First-principles data

Task: estimate the PET-OMAD-S (machine-learned potential) result for CsKAgAuCl6 in #216.
Answer: lowest q = 0 optical phonon frequency ν_opt (minus sign if imaginary) -122.0 cm⁻¹

Experiment gives unstrained Cu2O (cuprite, Pn-3m) a highest zone-centre phonon of 605 cm⁻¹ (single crystal, infrared reflectance with Kramers-Kronig transformation).
Task: estimate the MACE-MPA-0 (machine-learned potential) result for cuprite Cu2O (under uniaxial strain of +4.5% in the [110] direction) (remark: without LO-TO splitting).
Answer: highest optical phonon frequency at Γ 594 cm⁻¹

Task: estimate the PBE+U result for RbV4O10 in #12.
Answer: ΔHf -2.36 eV per atom

Task: estimate the PBE result for CaB6 in Pm-3m (+2.4% biaxial strain in the (110) plane).
Answer: total energy per atom referenced to zero strain 9.651 meV/atom and mean in-plane normal stress in the tension-positive convention 6.330 GPa

Task: estimate the HSE06+D3(BJ) result for PbGeC2 in P-4m2 (on the lattice of PbSiC2).
Answer: calculated Eg (direct) 1.810 eV

Q: What does rVV10 give for NbSe2 in #166?
A: The density of states N(E) averaged over approximately EF ± 0.2 eV is 0.598 states/eV per atom and the avg. Fermi velocity vF is 4.693 10⁵ m/s.

Q: What does PBEsol give for a sheet of AsNbTe4?
A: The density of states N(E) averaged over approximately EF ± 0.2 eV is 0.481 states/eV per atom.

Task: estimate the PBEsol+D3(BJ) result for GaAl2P2Sb in #156.
Answer: ΔHf -0.23 eV per atom

Task: estimate the MACE-MPA-0 (machine-learned potential) result for HfTi2IrSi4 in Pm (+2.4% biaxial strain in the (001) plane).
Answer: average volume per atom 15.2 Å³/atom

Task: estimate the PBEsol result for Sn3HfO8 in #47.
Answer: calculated Eg (direct) 1.551 eV

Task: estimate the revPBE+D3(BJ) result for InAlO3 in R32 (remark: doubtful).
Answer: harmonic average of the effective mass of holes over crystal directions 1.821 mₑ

Task: estimate the PBEsol result for cubic perovskite BiAlO3 in Pm-3m.
Answer: average volume per atom 10.6 Å³/atom

Q: What does PBE give for YSc2N3 in #164?
A: The average volume per atom is 12.6 Å³/atom.

As measured, Bi (R-3m) has a volume of 35.39 Å³/atom (diffraction).
Q: What does SevenNet-l3i5 (machine-learned potential) give for simple cubic Bi (relaxed from P21/m)?
A: The average volume per atom is 35.2 Å³/atom.

Q: What does RPBE give for GeSb2Se4 in #119 (under 1 GPa pressure)?
A: The average volume per atom is 26.9 Å³/atom.

Q: What does LDA give for MnCoAs4 in #10 (-1% equibiaxial strain in (001))?
A: The density of states N(E) averaged over approximately EF ± 0.2 eV is 0.469 states/eV per atom, the spin polarization around the Fermi energy is -51.72 % and the maximum local spin moment is 0.556 Bohr magnetons.

Task: estimate the r²SCAN result for ordered AlTa0.5Nb0.5O4 in #3.
Answer: cell length a 4.532 Å, b 5.453 Å, c-axis lattice parameter 4.877 Å, volumetric mass density 6.282 g/cm³, ⟨dNN⟩ 1.893 Å and conventional-cell β 91.63 deg

Task: estimate the PBEsol result for PbSnO2S in #123 (lattice fixed to that of BaSnO2S).
Answer: ⟨dNN⟩ 2.366 Å and average Pb-site bond length (12 nearest neighbors) 3.175 Å

Task: estimate the LAK result for KScSn2O6 in #25.
Answer: electron effective mass m* 0.33 mₑ

Q: What does PBE give for BaCuRuAs2 in #119 (under uniaxial strain of +1% in the [001] direction)?
A: The mean ε_trans is -0.337 %.

Experimentally, KBr (Fm-3m) has a band gap of 7.5 eV (rock-salt, approximate).
Task: estimate the HSE06 result for rock salt KBr in #225.
Answer: calculated band gap 5.48 eV

Task: estimate the MACE-MPA-0 (machine-learned potential) result for Hf2TiO6 in #139.
Answer: average volume per atom 10.4 Å³/atom

Experimentally, SnO2 (P42/mnm) has a volume of 11.92 Å³/atom (diffraction).
Q: What does PBEsol give for cassiterite (SnO2)?
A: The average volume per atom is 12.3 Å³/atom.

Q: What does PBEsol give for LiBiHf2O6 in #121 (under 8 GPa pressure)?
A: The volumetric strain is -4.625 %.

Task: estimate the rev-vdW-DF2 result for an ultrathin sheet of ordered Mo0.75W0.25Se2 (remark: doubtful: it includes the strain energy of another functional's geometry).
Answer: ΔHf -0.48 eV per atom

Q: What does PBE+D3(BJ) give for Li2TeO3 in C2/c (-1.2% biaxial strain in the (001) plane)?
A: The calculated Eg (direct) is 3.510 eV.

Measurements on unstrained HfS2 (P-3m1) find a highest zone-centre phonon of 338 cm⁻¹ (Raman at room temperature).
Task: estimate the PBE+D3(BJ) result for 1T-HfS2 (-3% equibiaxial strain in (0001)) (remark: without LO-TO splitting).
Answer: highest optical phonon frequency at Γ 350 cm⁻¹

Task: estimate the PBEsol result for MgHg2CoO4 in Cm.
Answer: average Hg-site bond length (4 nearest neighbors) 2.252 Å

Task: estimate the PBEsol result for MgZn2O3 in #36.
Answer: average volume per atom 11.9 Å³/atom

Task: estimate the PBEsol result for FeCuIr4Se8 in #216 (remark: not the ground state).
Answer: total magnetic moment per atom 0.29 μB per atom

Task: estimate the CHGNet 0.3.0 (machine-learned potential) result for DyTaO4 in #13.
Answer: lowest q = 0 optical phonon frequency ν_opt (minus sign if imaginary) 91.82 cm⁻¹

Q: What does r²SCAN+D3(BJ)+SOC give for ordered LiTa0.5Nb0.5PCl in #187?
A: The calculated band gap is 0.00 eV.